compound, symmetry, system, theory, remark, result, experimental value
CrOCl, -, sheet, MACE-MPA-0 (machine-learned potential), -, mean in-plane stiffness (2D Young's modulus) 117.0 N/m, -
CrNiSe2, P-3m1, at 2.5 GPa, DFT (PBE), -, magnetic moment per atom 0.58 μ_B/atom, -
beta-Li3PO4, Pmn21, +1.6% uniaxial strain along [001], DFT (PBE), -, unit cell dimension a 6.124 Å; lattice parameter b 5.262 Å; c lattice constant 4.976 Å; density ρ 2.398 g/cm^3; average nearest-neighbor distance 1.709 Å; shortest Li–neighbor distance in the first coordination shell 1.943 Å, "Li3PO4 (Pmn21): a = 6.115, b = 5.239, c = 4.855 Å (diffraction, on the paper's own axes); unstrained Li3PO4 (lithiophosphate, Pmn21): density 2.46 g/cm³ (measured specific gravity)"
Mo4CoPtNi2, P4/mmm, on the lattice of Fe4CoPtNi2, DFT (PBEsol), -, average nearest-neighbor distance 2.477 Å; average of the 12 shortest interatomic distances from the Mo site 2.531 Å, -
ordered Hf0.25Ti0.75O2, C2/m, +1.2% shear strain between [001] and [010], GFN1-xTB (tight binding), -, directionally averaged hole effective mass (harmonic mean) 0.796 mₑ; strain-induced change in total energy 0.392 meV per atom; τ 1.075 GPa, -
N6Nb3Ta2V, P3m1, P3m1 order with 5% unlike pairs, r2SCAN meta-GGA, -, energy per atom referenced to the P3m1-ordered phase with 10% unlike pairs 0.862 meV per atom, -
ordered W0.5Mo0.5O2, P-6m2, -, r2SCAN+rVV10, without LO-TO splitting, highest phonon wavenumber at q = 0 (without LO–TO splitting) 749 cm⁻¹, -
Be12V, I4/mmm, -, DFT (PBEsol), -, density of electronic states g(E) within roughly 0.4 eV on either side of the Fermi level 0.230 states/eV per atom; spin polarization near the Fermi level -0.04 %; largest on-site spin moment 0.396 Bohr magnetons, -
AlAs2Ga2N, P3m1, -, DFT (PBEsol), -, density of electronic states g(E) within roughly 0.2 eV on either side of the Fermi level 0.102 states/eV per atom; VRH shear modulus G 34.09 GPa; E_Hill 89.96 GPa; elastic constant C11 119.6 GPa; elastic constant C12 68.28 GPa; elastic constant C13 48.78 GPa, -
O2Sn, P6222, -, DFT (PBEsol), without LO-TO splitting, highest phonon wavenumber at q = 0 (without LO–TO splitting) 883 cm⁻¹, "O2Sn (rutile, P42/mnm): highest zone-centre phonon 776 cm⁻¹ (B2g Raman)"
Co2Zr, Fd-3m, +1.5% biaxial strain in the (001) plane, DFT (PBE), -, density of electronic states g(E) within roughly 0.2 eV on either side of the Fermi level 1.273 states/eV per atom, -
AlB5P6, Amm2, -, GFN1-xTB (tight binding), without LO-TO splitting, highest phonon wavenumber at q = 0 (without LO–TO splitting) 992 cm⁻¹, -
Al3AsPSb, Imm2, -, PET-OMAD-S+D3(BJ) (machine-learned potential), -, "VRH shear modulus G 32.85 GPa; E_Hill 85.31 GPa; Poisson's ratio (Voigt–Reuss–Hill average) 0.299; Vickers hardness predicted by an empirical model 4.960 GPa; speed of sound (longitudinal, polycrystalline) 5.579 km/s; polycrystalline transverse sound velocity 2.989 km/s", -
PdSb2, C2/c, -3.6% biaxial strain in the (001) plane, DFT (PBEsol), -, largest Pd–ligand distance in the first coordination shell 2.581 Å; out-of-plane strain normal to (001) 3.944 %, -
InO4ScZn, R3m, -3% uniaxial strain along [1-100], MACE-MPA-0+D3(BJ) (machine-learned potential), -, strain-induced change in total energy 4.601 meV per atom; uniaxial tensile stress (negative in compression) -3.689 GPa, -
ordered BaZr0.5Ti0.5O3, P4mm, -2.4% biaxial strain in the (001) plane, DFT (PBE), -, V/N 14.1 Å³/atom, -
rhombohedral InSe, -, -, PBE+D3(BJ), -, elastic constant C33 34.07 GPa; elastic constant C44 10.36 GPa; Poisson's ratio (Voigt–Reuss–Hill average) 0.267, C33 36 GPa
Bi2HfO6Pb, Pmm2, -, TPSS, doubtful: it includes the strain energy of another functional's geometry, formation enthalpy -1.71 eV per atom, -
Al5InO12W, P1, -, HSE06@PBE, -, calculated E_g (direct) 4.845 eV, -
rhombohedral double perovskite Ba2BiO6Sb, -, +0.8% biaxial strain in the (10-10) plane, DFT (PBEsol), -, V/N 15.6 Å³/atom, unstrained Ba2BiO6Sb (R-3): volume 15.66 Å³/atom (diffraction)
FeZn3Si2O8, P21/c, -, PBE+U, -, formation enthalpy -2.34 eV per atom, -
Ni4Pd, R-3m, spins ferromagnetic, DFT (PBE), -, density of electronic states g(E) within roughly 0.2 eV on either side of the Fermi level 1.609 states/eV per atom; spin polarization near the Fermi level -77.00 %; largest on-site spin moment 0.682 Bohr magnetons, -
Co3Cu, P4/mmm, -, PET-OMat-S (machine-learned potential), -, "elastic constant C44 123.5 GPa; Poisson's ratio (Voigt–Reuss–Hill average) 0.297; speed of sound (longitudinal, polycrystalline) 5.559 km/s; polycrystalline transverse sound velocity 2.988 km/s; θ_D from the mean sound velocity 445.1 K", -
Bi2GeSeTe3, -, 2D sheet, DFT (PBEsol), doubtful: the gap is so narrow that the bands may be crossed or inverted, calculated band gap 0.12 eV, -
AlMg, P4/mmm, -, rSCAN, -, density of electronic states g(E) within roughly 0.2 eV on either side of the Fermi level 0.377 states/eV per atom; average band velocity magnitude at E_F 12.14 10⁵ m/s, -
C15 Bi2K, -, "+3.6% biaxial strain in the (001) plane, other dimensions held", revPBE, doubtful, density of electronic states g(E) within roughly 0.2 eV on either side of the Fermi level 0.629 states/eV per atom, -
B2NP, Cm, -2.4% uniaxial strain along [001], r2SCAN+rVV10, -, V/N 9.5 Å³/atom, -
NaCuF2, P4/mmm, -, PET-MAD-S 1.6 (machine-learned potential), -, K_0 74 GPa, -
La2NiAlO6, P4/mmm, -, DFT (PBEsol), -, density of electronic states g(E) within roughly 0.2 eV on either side of the Fermi level 0.099 states/eV per atom; spin polarization near the Fermi level 0.50 %; largest on-site spin moment 0.156 Bohr magnetons, -
HNa, Fm-3m, +0.5% biaxial strain in the (001) plane, DFT (PBEsol), -, V/N 13.9 Å³/atom, unstrained HNa (Fm-3m): volume 14.53 Å³/atom (diffraction)
F6PbRb2Sn, P4/mmm, -, mBJ, -, electron effective mass 0.55 mₑ, -
LaI2, I4/mmm, -, PBE+D3(BJ), -, unit cell dimension a 3.901 Å; c lattice constant 13.69 Å; density ρ 6.259 g/cm^3; average nearest-neighbor distance 3.339 Å, "a = 3.922, c = 13.97 Å (MoSi2 type)"